Formula & Symmetry & System & Functional & Remark & Result & experiment \\
\hline
trigonal SrRhO6I & P312 & - & SevenNet-0+D3(BJ) (machine-learned potential) & - & formation enthalpy -1.30 eV/atom & - \\
trigonal RuAg2Cu3 & P3m1 & under biaxial strain of +1.2% in the (0001) plane & r2SCAN meta-GGA & doubtful & total magnetic moment per atom 0.18 μ_B/atom & - \\
YPt2Ge2 & P4/nmm & at 9 GPa & DFT (PBEsol) & - & mean atomic volume 17.0 A^3/atom & - \\
cubic SrCdYTaO6 & F-43m & constrained to the SrMgYTaO6 lattice & DFT (PBEsol) & doubtful & hole effective mass (harmonic mean over directions) 0.562 m_0 & - \\
monoclinic AuAg2Bi4 & C2/m & constrained to the AuAg2Sn4 lattice & mBEEF & - & calculated bandgap energy 0.00 eV & - \\
trigonal TiPt2Se5Te & P3m1 & - & rVV10 & - & D_calc 7.619 g/cc; mean distance to the closest neighbouring atom 2.598 angstrom; lattice parameter along the a axis 3.787 angstrom; c-axis lattice parameter 16.86 angstrom; average of the 6 shortest interatomic distances from the Ti site 2.712 angstrom & - \\
layered lithium chromium oxide & - & +1.6% [0001] uniaxial strain & DFT (PBEsol) & not the ground state; without LO-TO splitting & highest-frequency Γ mode without LO–TO splitting 561 1/cm & unstrained LiCrO2 (R-3m): highest zone-centre phonon = 589 cm⁻¹ (powder, Raman scattering at ambient conditions) \\
monoclinic W2MoS4Te2 & Cm & +2% [010] uniaxial strain & r2SCAN+D3(BJ) & - & largest Te–ligand distance in the first coordination shell 2.718 angstrom; average lateral strain -0.412 % & - \\
tetragonal NpCuPO & P4/nmm & +1.6% [001] uniaxial strain & HSE06 hybrid DFT & - & calculated bandgap energy 0.00 eV & - \\
orthorhombic AgZnCdTlS4 & Aem2 & - & r2SCAN meta-GGA & - & formation enthalpy -0.54 eV/atom & - \\
ZrTi5S8 & Cmmm & -3% uniaxial strain along [001] & r2SCAN meta-GGA & - & lattice parameter along the a axis 7.131 angstrom; unit cell dimension b 9.756 angstrom; c-axis lattice parameter 6.825 angstrom; D_calc 4.106 g/cc; mean distance to the closest neighbouring atom 2.443 angstrom; minimum distance from Ti to its nearest neighbors 2.415 angstrom & - \\
triclinic C16H11IO & P1 & - & r2SCAN+D3(BJ) & - & calculated minimum direct band gap 2.246 eV & - \\
LaZnSi2 & P21/m & +1.5% uniaxial strain along [100] & r2SCAN meta-GGA & - & density of states within about 0.2 eV of the Fermi energy 0.329 states/eV per atom; energy difference ΔE with respect to the unstrained lattice 1.077 meV per atom; longitudinal stress in uniaxial tension (+) or compression (−) 1.227 GPa & - \\
tetragonal ordered Hf0.75Zr0.25O2 & P-4m2 & - & DFT (PBEsol) & doubtful & static εr 60.3 & - \\
TiHg & P4/nmm & - & DFT (PBEsol) & - & density of states within about 0.2 eV of the Fermi energy 1.032 states/eV per atom; average Fermi velocity 2.854 10⁵ m/s; degree of spin polarisation around EF 17.18 %; largest single-site spin moment (m_max) 0.219 Bohr magnetons & - \\
tetragonal LiAgGeN2 & P-4m2 & - & DFT-LDA & - & density of states within about 0.2 eV of the Fermi energy 0.152 states/eV per atom; Voigt–Reuss–Hill shear modulus 56.33 GPa; aggregate Young's modulus Y (VRH) 146.2 GPa; C11 215.1 GPa; C12 87.45 GPa; C13 77.99 GPa & - \\
α-strontium metasilicate & C2/c & under biaxial strain of -1% in the (010) plane & r2SCAN meta-GGA & - & mean atomic volume 14.8 A^3/atom & unstrained SrSiO3 (C2/c): volume = 14.87 Å³/atom (293 K, diffraction) \\
tetragonal TaIr2Al3 & P4/mmm & - & PET-OMat-S (machine-learned potential) & without LO-TO splitting & highest-frequency Γ mode without LO–TO splitting 404 1/cm & - \\
triclinic Li4H16As3PC4O12 & P1 & - & optB88-vdW & - & calculated bandgap energy 4.88 eV & - \\
monoclinic RhCuAl4 & C2/m & - & HSE12s & - & mean atomic volume 14.1 A^3/atom & - \\
triclinic Fe9Se10 & P-1 & - & HSE06 hybrid DFT & - & density of states within about 0.4 eV of the Fermi energy 0.243 states/eV per atom; degree of spin polarisation around EF 58.12 %; largest single-site spin moment (m_max) 3.565 Bohr magnetons & - \\
CaAl2SnO6 & P-3m1 & - & r2SCAN+D3(BJ) & - & bulk modulus K 179 GPa & - \\
monoclinic C10H4N2S2 & P21/c & - & HSE06+D3(BJ) & - & calculated bandgap energy 2.69 eV & - \\
CdCoSe2 & P-4m2 & - & r2SCAN+SOC & not the ground state; doubtful: the gap is so narrow that the bands may be inverted & hole effective mass (harmonic mean over directions) 0.344 m_0 & - \\